Computed values

Calculations on Mg₄ZnO₅ [R3̄m] (-1.5% [0001] uniaxial strain) with rigid-ion Morse (force field) yield an atomic volume of 9.4 Å3/atom.

With PBE+SOC, we obtain for PbAlGeH [P3m1] (-1.5% [0001] uniaxial strain) (remark: doubtful) a N(E) within ~0.2 eV of E_F of 0.125 states/eV per atom.

Calculations on SnGeSi2O8 [Pm] (-1% biaxial strain in the (010) plane) with HSE06@PBE yield a computed band gap of 3.99 eV.

Calculations on CaMgCl4 [C2/m] (+2% uniaxial strain along [010]) with PBE+D3(BJ) yield a d_max from Cl to its first coordination shell of 2.731 Å and a strain averaged over the two transverse directions of -0.566 %.

With DFT-PBEsol, we obtain for Cs₂CuAsBr₆ [P4/mmm] (P = 6 GPa) an atomic volume of 25.9 Å3/atom.

Calculations on Zn₂HfGeO₆ [R3] with DFT-PBE yield an elastic-constant Debye temperature T_D of 527.7 K.

Calculations on CdHgZn₂S₄ [P3m1] with MACE-MPA-0 (machine-learned potential) (remark: without LO-TO splitting) yield a highest optical phonon frequency at Γ of 308 1/cm.

Calculations on CoB [Cmcm] (+1.2% [100] uniaxial strain) with DFT-PBE yield a density of states at the Fermi energy of 0.357 states/eV per atom, an avg. Fermi velocity v_F of 3.115 10⁵ m/s, an E_strain of 0.905 meV/atom and a uniaxial stress σ (positive in tension) of 3.178 GPa.

Calculations on MgZn3Se4 [P3m1] (+1.5% biaxial strain in the (0001) plane) with PET-OMAD-S (machine-learned potential) yield an E_strain of 3.541 meV/atom and a mean in-plane stress (negative in compression) of 1.577 GPa.

With DFT-PBEsol, we obtain for SnSi5 [Imm2] (at 1.5 GPa) (remark: without LO-TO splitting) a highest optical phonon frequency at Γ of 507 1/cm.

With vdW-DF2, we obtain for Ru₃Ir [Pmm2] (remark: doubtful) an avg. Fermi velocity v_F of 4.637 10⁵ m/s.

With PW91, we obtain for a freestanding sheet of GeI₂ an average in-plane Young's modulus of the sheet of 23.06 N/m.

With DFT-r2SCAN, we obtain for NaBiZr₂O₆ [R3] (+1% biaxial strain parallel to (101̄0)) an atomic volume of 13.8 Å3/atom.

Calculations on CdZn₃Te₄ [Amm2] with DFT-PBE yield an atomic volume of 30.9 Å3/atom.

In the lab, unstrained CaF2 (Fm-3m) shows a smallest direct gap of 12.1 eV (far-UV reflectance). Calculations on CaF2 [Fm-3m] (+1% biaxial strain in the (111) plane) with HSE06@PBE yield a computed direct gap E_g,dir of 10.06 eV.

Calculations on Pb₂Zr₂N₃I₃ [Pmm2] with DFT-PBE yield an atomic volume of 28.3 Å3/atom.

In experiments on Mo2Se3Te (alloy, P63/mmc), the optical gap is 1.42 eV (1 layer, photoluminescence peak). Calculations on Mo₂Se₃Te [Pmm2] (-1.5% biaxial strain parallel to (010)) with DFT (LDA) yield a computed direct gap E_g,dir of 0.737 eV.

Calculations on GeSSe [P3m1] (lattice parameters set to SnSSe values) with PBE+D3(BJ) yield a bulk modulus B of 11 GPa.

With DFT-PBEsol, we obtain for GaAlN2 [P3m1] a hole effective mass m_h* harmonically averaged over directions of 0.707 m₀.

With optB88-vdW, we obtain for Mn3CoPdNi [P4mm] a N(E) within ~0.2 eV of E_F of 0.525 states/eV per atom, a spin polarization ratio near the Fermi energy of 4.72 % and a maximum spin magnetic moment on a single atom of 3.814 μB.

As measured, SrRuO3 (Pnma) has a volume of 12.08 Å³/atom (diffraction). Calculations on cubic SrRuO₃ [Pm3̄m] with DFT-r2SCAN yield an atomic volume of 12.3 Å3/atom.

Calculations on Sr3ZrHfTiO9 [Amm2] (at 5 GPa) with PET-OMAD-S (machine-learned potential) yield an atomic volume of 12.8 Å3/atom.

As measured, unstrained InTe (tetragonal TlSe-type, I4/mcm) has a band gap of 0.4 eV (77 K, scanning tunnelling spectroscopy). With PBE+D3, we obtain for InTe [C2/m] (-1.5% biaxial strain in the (001) plane) (remark: doubtful: the gap is so narrow that the bands may be crossed or inverted) a computed direct gap E_g,dir of 0.254 eV.

Calculations on Mn₃FeSn₂O₈ [C2/m] with PBE+U yield a net spin moment of 0.07 μ_B/atom.